Computed values

MnFeGe in P63/mmc, at 9 GPa | PBEsol | net magnetic moment μ 0.87 μ_B/atom
rhombohedral WMo2Ni in #166, at the lattice parameters of NbMo2Ni | optB88-vdW | density of states N(E) averaged over approximately EF ± 0.2 eV 0.974 states/eV per atom | average band velocity magnitude at EF 4.168 10⁵ m/s
trigonal Cd2ZnS2Se in #156, at a pressure of 4.5 GPa | WC | calculated energy gap 0.60 eV
Ga4Te2SeS in Pm, +2% uniaxial strain along [010] | rev-vdW-DF2 | strain energy 2.114 meV per atom | applied uniaxial stress (σ > 0 for tension) 1.154 GPa
KAlSe2 in I4/mcm, -1.2% biaxial strain in the (001) plane | PBEsol+D3(BJ) | conduction-band effective mass 0.36 m_0
CuSbS in Pmn21 | r2SCAN-L | calculated energy gap 0.00 eV
tetragonal Co2TaSi2 in #139, +2.4% biaxial (100) strain at constant perpendicular cell length | r2SCAN | density of states N(E) averaged over approximately EF ± 0.2 eV 0.450 states/eV per atom | strain energy 22.71 meV per atom | mean biaxial stress (tension positive) 11.62 GPa
trigonal Ga3B3As4Sb2 in #156 | r2SCAN | cell volume per atom 19.7 Å³ per atom
rhombohedral SrBiFeZrO6 in #146 | MS2 (remark: not the ground state; doubtful: it includes the strain energy of another functional's geometry) | formation energy from the elements -2.37 eV atom⁻¹
orthorhombic La4PtO8 in #65, at a pressure of 1.5 GPa | r2SCAN | cell volume per atom 14.3 Å³ per atom
SnZnSe2 in P3m1 | rev-vdW-DF2 | cell volume per atom 27.9 Å³ per atom
rhombohedral Ta7Pd6 in #166 | r2SCAN | formation energy from the elements -0.19 eV atom⁻¹
CaTiN2 in P3m1 | HSE06 | calculated lowest direct bandgap 3.204 eV | direction-averaged hole mass mh (harmonic mean) 0.659 m_0
HgI in I4/mmm | HSEsol | calculated lowest direct bandgap 2.695 eV
V2NbIr3 in P4/mmm | SevenNet-0 (machine-learned potential) (remark: without LO-TO splitting) | top zone-centre optical mode 258 1/cm
tetragonal SbGaO2S in #99 | MACE-MPA-0 (machine-learned potential) (remark: without LO-TO splitting) | top zone-centre optical mode 466 1/cm
triclinic C5H4N2O3Se2 in #2 | r2SCAN+rVV10 | cell volume per atom 11.5 Å³ per atom
monoclinic RbRuS2 in #15 | LDA (remark: doubtful: it includes the strain energy of another functional's geometry) | formation energy from the elements -0.84 eV atom⁻¹
orthorhombic KAg3ZrSe2S2 in #35, (001) in-plane biaxial strain of +1% | PBEsol | conduction-band effective mass 0.27 m_0
orthorhombic B4BiAsSb2 in #38 | HSE06 | calculated lowest direct bandgap 1.040 eV
orthorhombic Zr3Sn in #63 | PBEsol | calculated energy gap 0.00 eV [lab value: Zr3Sn (A15, Pm-3n): band gap = 0 eV (a metal, no gap)]
Cd8Pb in I4/mmm | r2SCAN+SOC (remark: doubtful) | density of states N(E) averaged over approximately EF ± 0.2 eV 0.292 states/eV per atom
tetragonal Pb2SnZn2Se5 in #107 | PET-OMat-S (machine-learned potential) | lowest zone-center optical phonon frequency (negative if imaginary) -113.0 1/cm
triclinic Cu2CdGeS4 in #1 | HSE06 | calculated energy gap 1.57 eV [lab value: Cu2CdGeS4 (orthorhombic, Pmn21): band gap = 2.05 eV]
Ge3Sc2Se3Te3 in R3m, +3.6% biaxial strain in the (0001) plane | rev-vdW-DF2 | density of states N(E) averaged over approximately EF ± 0.4 eV 0.304 states/eV per atom | strain energy 17.60 meV per atom | mean biaxial stress (tension positive) 2.846 GPa
tetragonal TiZnBi in #139 | PBEsol | formation energy from the elements -0.20 eV atom⁻¹
orthorhombic tridymite (SiO2) in #20, [001], [100] shear strain component = +3.6% | PBEsol+D3 | strain energy 1.382 meV per atom | stress in shear 0.902 GPa
orthorhombic Nb11Cr in #65 | HSE06 | density of states N(E) averaged over approximately EF ± 0.4 eV 1.034 states/eV per atom
tetragonal ordered ScW0.5Mo0.5 in #99 | PBEsol | density of states N(E) averaged over approximately EF ± 0.2 eV 0.786 states/eV per atom | average band velocity magnitude at EF 3.279 10⁵ m/s
orthorhombic SrPdFeAs2 in #22 | r2SCAN | cell volume per atom 20.3 Å³ per atom
cubic MnRh2Si in #225 | PBEsol | formation energy from the elements -0.58 eV atom⁻¹
rhombohedral Sb2S3 in #167 | r2SCAN | cell volume per atom 28.1 Å³ per atom [lab value: Sb2S3 (Pnma): volume = 24.33 Å³/atom (225 K, diffraction)]